Compound & Space group & System & Functional & Remark & Result & experiment \\
\hline
CrFe3 & P4/mmm & - & BLYP & doubtful & mean atomic volume 12.0 Å³/atom & - \\
alpha-Al$_2$O$_4$Sr & - & (010) in-plane biaxial strain of -1.5% & TPSS & - & mean atomic volume 13.7 Å³/atom & unstrained Al2O4Sr (P21): volume 13.71 Å³/atom (diffraction) \\
Al$_4$AsN$_2$Sb & Pmm2, orthorhombic & - & PBEsol & - & crystallographic density D$_x$ 4.199 g/cm^3; mean nearest-neighbor separation 2.084 Å; a 3.245 Å; lattice parameter b 7.454 Å; cell parameter along the c axis 5.439 Å; mean Al-site bond distance (CN = 2) 1.958 Å & - \\
monoclinic Ag$_2$CO$_3$ & - & - & PBEsol & - & electron band mass 0.78 m_e & - \\
Al$_3$Au$_2$Pt & P4/mmm, tetragonal & - & HSE06 & - & mean atomic volume 15.5 Å³/atom & - \\
AgMg$_4$Ni$_2$Rh & R-3m, rhombohedral & - & HSE06 & - & density of states within about 0.2 eV of the Fermi energy 0.409 states/eV per atom & - \\
CoNiSi$_2$Ti$_2$ & R3m, rhombohedral & +3% (0001) biaxial strain, out-of-plane dimension fixed & PBEsol+DMFT & - & maximum dynamically screened moment of a d shell in the paramagnetic state 0.127 μB; largest instantaneous d-electron local moment 1.624 μB; ratio of the quasiparticle effective mass to the band mass 1.147 & - \\
ordered PbSe$_{0.5}$S$_{0.5}$ & P4/mmm, tetragonal & (001) in-plane biaxial strain of +0.75% & r²SCAN & - & mean atomic volume 28.5 Å³/atom & - \\